Computed values

| Formula | Space group | Case | observed | Theory | Result |
|---|---|---|---|---|---|
| Mg2Zn3O5 | Imm2 | - | - | r²SCAN | lattice constant a 3.236 Å; lattice constant b 16.15 Å; lattice constant c 4.526 Å; density 4.559 g/cm³; mean distance to the nearest neighbour 1.966 Å; shortest distance from Mg to its first shell of neighbours 1.960 Å |
| ZnSnBi2 | Pmmn | - | - | r²SCAN | lattice constant a 3.413 Å; lattice constant b 6.086 Å; lattice constant c 10.59 Å; density 9.089 g/cm³; mean distance to the nearest neighbour 3.001 Å; shortest distance from Zn to its first shell of neighbours 2.968 Å |
| chalcopyrite copper thiogallate | - | - | a = 5.349, c = 10.47 Å (chalcopyrite), density 4.35 g/cm³ (gallite, calculated from X-ray cell) | HSE | lattice constant a 5.361 Å; lattice constant c 10.53 Å; density 4.333 g/cm³; mean distance to the nearest neighbour 2.299 Å; shortest distance from S to its first shell of neighbours 2.290 Å; longest distance from S to its first shell of neighbours 2.325 Å |
| Ag4CuCl5 | R3m | - | - | HSE | lattice constant a 4.122 Å; lattice constant c 52.69 Å; density 4.319 g/cm³; mean distance to the nearest neighbour 2.519 Å; shortest distance from Cl to its first shell of neighbours 2.346 Å; longest distance from Cl to its first shell of neighbours 2.613 Å |
| WFe3Si2 | P4/mmm | - | - | r²SCAN | lattice constant a 2.718 Å; lattice constant c 8.989 Å; density 10.19 g/cm³; mean distance to the nearest neighbour 2.384 Å; shortest distance from W to its first shell of neighbours 2.629 Å; longest distance from W to its first shell of neighbours 2.718 Å |
| ZrNiSi3 | Cmmm | at 12 GPa | - | r²SCAN | lattice constant a 3.795 Å; lattice constant b 19.95 Å; lattice constant c 3.691 Å; density 5.567 g/cm³; mean distance to the nearest neighbour 2.283 Å; shortest distance from Si to its first shell of neighbours 2.125 Å |
| Li2SrGeSe4 | I-42m | at 2 GPa | - | HSE | lattice constant a 6.812 Å; lattice constant c 7.926 Å; density 4.424 g/cm³; mean distance to the nearest neighbour 2.495 Å; shortest distance from Sr to its first shell of neighbours 3.186 Å; longest distance from Sr to its first shell of neighbours 3.259 Å |
| strontium monoxide | Pm-3m | at 15 GPa | SrO (cubic, Fm-3m) at ambient pressure: density 5.1 g/cm³ (298 K) | HSE | lattice constant a 2.991 Å; density 6.433 g/cm³; mean distance to the nearest neighbour 2.590 Å; shortest distance from Sr to its first shell of neighbours 2.590 Å; longest distance from Sr to its first shell of neighbours 2.590 Å; change in volume -10.90 % |
| Sc4IrAg2Zn | R-3m | - | - | r²SCAN | lattice constant a 4.727 Å; lattice constant c 23.14 Å; density 7.264 g/cm³; mean distance to the nearest neighbour 2.826 Å; shortest distance from Sc to its first shell of neighbours 2.765 Å; longest distance from Sc to its first shell of neighbours 3.327 Å |
| MnAl2Ga | P6_3/mmc | spins 90° spiral | - | GGA-PBEsol | lattice constant a 4.115 Å; lattice constant c 7.914 Å; density 5.111 g/cm³; mean distance to the nearest neighbour 2.477 Å |
| BaLa2FeS5 | I4/mcm | no spin | - | r²SCAN | lattice constant a 7.901 Å; lattice constant c 13.51 Å; density 4.971 g/cm³; mean distance to the nearest neighbour 2.545 Å |
| YSc3Pd8Cu4 | Immm | -0.75% uniaxial strain along [001] | - | r²SCAN | lattice constant a 5.801 Å; lattice constant b 7.471 Å; lattice constant c 11.53 Å; density 8.833 g/cm³; mean distance to the nearest neighbour 2.731 Å; shortest distance from Cu to its first shell of neighbours 2.707 Å |
| H-type La2Si2O7 | P-1 | - | a = 6.811, b = 6.866, c = 12.502 Å (single crystal, single-crystal diffraction, on the paper's own axes); La2Si2O7 (type G (pseudo-orthorhombic, P21/n), P21/c): density 4.61 g/cm³ (powder, 293 K, pycnometer) | r²SCAN | lattice constant a 6.820 Å; lattice constant b 6.875 Å; lattice constant c 12.52 Å; density 5.090 g/cm³; mean distance to the nearest neighbour 1.765 Å; shortest distance from O to its first shell of neighbours 1.599 Å |
| CuSn2Sb3 | Cm | +0.5% biaxial strain in the (001) plane | - | r²SCAN | lattice constant a 7.775 Å; lattice constant b 13.49 Å; lattice constant c 7.729 Å; density 5.797 g/cm³; mean distance to the nearest neighbour 2.676 Å; shortest distance from Cu to its first shell of neighbours 2.541 Å |
| Sn5Pb3Si2 | Imm2 | -4.5% biaxial strain in the (010) plane | - | r²SCAN | lattice constant a 4.317 Å; lattice constant b 4.764 Å; lattice constant c 31.22 Å; density 6.575 g/cm³; mean distance to the nearest neighbour 2.707 Å; shortest distance from Si to its first shell of neighbours 2.601 Å |
| ordered Sn0.6Ge0.1Si0.3 | R3m | - | - | r²SCAN | lattice constant a 4.339 Å; lattice constant c 53.55 Å; density 4.960 g/cm³; mean distance to the nearest neighbour 2.609 Å; shortest distance from Si to its first shell of neighbours 2.408 Å; longest distance from Si to its first shell of neighbours 2.641 Å |
| In3Ga4P6As | R3m | +3% biaxial strain in the (0001) plane | - | HSE | lattice constant a 4.136 Å; lattice constant c 68.11 Å; density 4.364 g/cm³; mean distance to the nearest neighbour 2.447 Å; shortest distance from Ga to its first shell of neighbours 2.363 Å; longest distance from Ga to its first shell of neighbours 2.511 Å |
| C10H8N6 | P2_1 | at 0.5 GPa | C10H8N6 (P21): a = 5.541, b = 8.931, c = 10.292 Å (single crystal, 172 K, single-crystal X-ray diffraction, on the paper's own axes) | HSE06+D3 | lattice constant a 5.461 Å; lattice constant b 8.781 Å; lattice constant c 10.13 Å; density 1.455 g/cm³; mean distance to the nearest neighbour 1.161 Å; shortest distance from H to its first shell of neighbours 1.074 Å |
| Sc3Mn2IrSnGe2 | Amm2 | - | - | GGA-PBEsol | lattice constant a 4.095 Å; lattice constant b 11.40 Å; lattice constant c 6.546 Å; density 7.618 g/cm³; mean distance to the nearest neighbour 2.625 Å; shortest distance from Ir to its first shell of neighbours 2.558 Å |
| ordered GeSe0.5Te0.5 | - | 2D sheet | - | GGA-PBEsol | lattice constant a 4.052 Å; lattice constant b 4.200 Å; mean distance to the nearest neighbour 2.597 Å; height between the outermost atoms 2.844 Å; shortest distance from Te to its first shell of neighbours 2.721 Å; longest distance from Te to its first shell of neighbours 2.823 Å |
| ordered Sn0.5Ge0.5Si2C2 | Cm | -3.6% biaxial strain in the (010) plane | - | r²SCAN | lattice constant a 16.75 Å; lattice constant b 3.339 Å; lattice constant c 4.614 Å; density 4.697 g/cm³; mean distance to the nearest neighbour 1.919 Å; shortest distance from Ge to its first shell of neighbours 2.239 Å |
| Ti2MnPt2CuAl2 | P-4m2 | - | - | GGA-PBEsol | lattice constant a 4.256 Å; lattice constant c 6.080 Å; density 9.924 g/cm³; mean distance to the nearest neighbour 2.604 Å |
| B19 TiAu | Pmma | -0.75% uniaxial strain along [010] | TiAu (Pmma): a = 4.6, b = 2.93, c = 4.85 Å (powder, X-ray diffraction, on the paper's own axes) | r²SCAN | lattice constant a 4.611 Å; lattice constant b 2.961 Å; lattice constant c 4.940 Å; density 12.05 g/cm³; mean distance to the nearest neighbour 2.831 Å; shortest distance from Au to its first shell of neighbours 2.831 Å |
| Ca2TiO4 | P4_122 | +0.5% uniaxial strain along [001] | - | HSE | lattice constant a 6.553 Å; lattice constant c 8.846 Å; density 3.357 g/cm³; mean distance to the nearest neighbour 2.036 Å; shortest distance from Ca to its first shell of neighbours 2.228 Å; longest distance from Ca to its first shell of neighbours 2.367 Å |
| PtPd2NiGe4 | Pm | +1.5% uniaxial strain along [001] | - | r²SCAN | lattice constant a 5.631 Å; lattice constant b 3.573 Å; lattice constant c 6.214 Å; density 10.06 g/cm³; mean distance to the nearest neighbour 2.448 Å; shortest distance from Ge to its first shell of neighbours 2.418 Å |
| ilmenite-type zinc metagermanate | - | - | a = 4.957, c = 13.86 Å (ilmenite type, high-pressure phase) | HSE | lattice constant a 4.968 Å; lattice constant c 13.92 Å; density 6.229 g/cm³; mean distance to the nearest neighbour 1.895 Å; shortest distance from Zn to its first shell of neighbours 2.003 Å; longest distance from Zn to its first shell of neighbours 2.003 Å |
| ordered HgSe0.6Te0.4 | Imm2 | - | - | r²SCAN | lattice constant a 4.497 Å; lattice constant b 22.46 Å; lattice constant c 6.324 Å; density 7.775 g/cm³; mean distance to the nearest neighbour 2.707 Å; shortest distance from Hg to its first shell of neighbours 2.671 Å |
| ordered Ge0.125Si0.875 | Cm | +1.6% biaxial strain in the (010) plane | - | r²SCAN | lattice constant a 13.02 Å; lattice constant b 3.840 Å; lattice constant c 6.798 Å; density 2.672 g/cm³; mean distance to the nearest neighbour 2.374 Å; shortest distance from Ge to its first shell of neighbours 2.398 Å |
| C4H10N2O4 | Pccn | -2% biaxial strain in the (010) plane | C4H10N2O4 (Pccn): a = 7.782, b = 8.642, c = 10.23 Å (293 K, diffraction, on the paper's own axes) | r2SCAN+D3(BJ) | lattice constant a 7.472 Å; lattice constant b 8.667 Å; lattice constant c 10.02 Å; density 1.537 g/cm³; mean distance to the nearest neighbour 1.119 Å; shortest distance from O to its first shell of neighbours 1.246 Å |
| ZnSe | P63mc | -1.6% uniaxial strain along [11-20] | unstrained ZnSe (cubic, F-43m): density 5.262 g/cm³ (single crystal, 298 K) | GGA-PBEsol | lattice constant a 3.986 Å; lattice constant c 32.65 Å; density 5.397 g/cm³; mean distance to the nearest neighbour 2.431 Å; shortest distance from Se to its first shell of neighbours 2.431 Å; longest distance from Se to its first shell of neighbours 2.443 Å |
| RuCo2NiAl2 | P3m1 | at 2.5 GPa | - | r²SCAN | lattice constant a 4.045 Å; lattice constant c 4.957 Å; density 7.840 g/cm³; mean distance to the nearest neighbour 2.441 Å; shortest distance from Al to its first shell of neighbours 2.462 Å; longest distance from Al to its first shell of neighbours 2.833 Å |
| V3B4 | Immm | -1.5% uniaxial strain along [001] | V3B4 (Immm): a = 2.986, b = 3.03, c = 13.18 Å (diffraction, on the paper's own axes); unstrained V3B4 (orthorhombic, Immm): density 5.43 g/cm³ (theoretical density) | r²SCAN | lattice constant a 2.974 Å; lattice constant b 3.041 Å; lattice constant c 12.97 Å; density 5.553 g/cm³; mean distance to the nearest neighbour 1.940 Å; shortest distance from B to its first shell of neighbours 1.705 Å |